Computed values

Compound & Space group & Case & Theory & Remark & Result & observed \\
\hline
triclinic Zn2Cd5STe6 & P1 & neutral S(Te) (site 1 of 6), 28-atom cell & evGW@r²SCAN & - & calculated widest DOS gap near the Fermi level EF 1.573 eV; calculated occupied-unoccupied gap 1.573 eV & - \\
CsCl-type CuPd & - & Ga(Cu), 3.7% Ga & r2SCAN & - & lattice constant a 2.981 angstrom; average nearest-neighbor distance at the 8-coordinate dopant site 2.559 angstrom; ΔV_atom/V_atom 0.136 % & - \\
Ta2WRu & Fm-3m & neutral Ru-on-W antisite, 32-atom cell & r2SCAN & - & density of states within about 0.4 eV of the Fermi energy 0.442 states/eV per atom & - \\
Pt3Cu2 & P4/m & neutral Cu-on-Pt antisite (next to 4 Cu and 8 Pt), 30-atom cell & PBEsol & - & density of states within about 0.4 eV of the Fermi energy 0.977 states/eV per atom & - \\
CrIr2Zn & P4/mmm & - & HSE06 & - & density of states within about 0.4 eV of the Fermi energy 0.486 states/eV per atom & - \\
tetragonal Ga2YLa & P4/mmm & - & HSE06 & - & density of states within about 0.4 eV of the Fermi energy 0.394 states/eV per atom & - \\
(11-20)-oriented trigonal ZnCdMgSe3 surface & P3m1 & 4.2 Å film & PET-OMAD-S (machine-learned potential) & - & surface energy 0.33 J/m² & - \\
tetragonal Ta2TiGe2 & P4/mbm & - & PBEsol & - & bulk modulus B0 189 GPa & - \\
rhombohedral Pt3RhBa8 & R-3m & neutral O(i), 24-atom cell, from the pure elements & PBEsol & - & E_form -3.76 eV & - \\
tetragonal AuBa2 & I4/mmm & Ca(Ba), 1 in 18 & r2SCAN & - & substitution energy 0.13 eV & - \\
tetragonal Cu2IrCoHf2Sc2 & P-4m2 & - & r2SCAN & doubtful: it includes the strain energy of another functional's geometry & energy relative to the composition-weighted average of ScHfIrCu and ScHfCoCu in their F-43m forms 19.05 meV/atom & - \\
(010)-oriented monoclinic Sc5YP6 surface & C2/m & 11.3 Å film & r2SCAN & - & work function 4.30 eV & - \\
L12 Ru3Nb & - & Li(Ru), 1 in 24 & r²SCAN+D3(BJ) & - & substitution energy 0.86 eV & - \\
rhombohedral potassium hexafluoroiridate(V) & R-3m & (11-20) facet, 3.8 Å film & HISS & - & maximum local spin moment 1.192 μB & - \\
Ba2CdPoO6 & Fm-3m & - & HSE06 & - & calculated widest DOS gap near the Fermi level EF 1.756 eV; calculated occupied-unoccupied gap 0.865 eV & - \\
monoclinic Zn2Cd3S2Se3 & Cm & As(Se) (next to 1 Cd and 3 Zn), 1 in 9 & PBEsol & - & substitution energy 1.94 eV & - \\
rhombohedral TlCaTeI & R3m & neutral I(i), 28-atom cell & HSE06 & doubtful & cell spin magnetic moment 0.000 μB; maximum local spin moment 0.001 μB & - \\
YMoN3 & C2/c & (001) surface, 11.5 Å film & HSE06 & doubtful: it includes the strain energy of another functional's geometry & surface energy 1.51 J/m² & - \\
(110)-oriented orthorhombic Cu2Pt3Co surface & Pmm2 & 8.7 Å film & HSE06 & - & magnetization M 0.51 Bohr magnetons per atom & - \\
tetragonal CoRhW2 & I4/mmm & Ru(Co), 1 in 8 & r2SCAN & - & lattice constant a 3.811 angstrom; c 7.661 angstrom; average nearest-neighbor distance at the 12-coordinate dopant site 2.724 angstrom; ΔV_atom/V_atom 0.853 % & - \\
L12 Ni3Fe & Pm-3m & (311) surface, 4.2 Å film & PBEsol+SOC & - & surface energy 2.74 J/m² & - \\
orthorhombic silicon diphosphide & Pnma & - & HSE06+D3(BJ) & - & calculated widest DOS gap near the Fermi level EF 1.965 eV; calculated occupied-unoccupied gap 1.965 eV & optical gap = 2.06 eV (5.5 K, A-exciton photoluminescence) \\
(001)-oriented orthorhombic Rh3TiZr2 surface & Immm & 7.3 Å film & r²SCAN+SOC & doubtful: it includes the strain energy of another functional's geometry & surface energy 1.64 J/m² & - \\
(100)-oriented tetragonal MnCs2F2Cl4 surface & I4/mmm & 3.4 Å film & HSE06 & - & VBM depth below vacuum 7.35 eV & - \\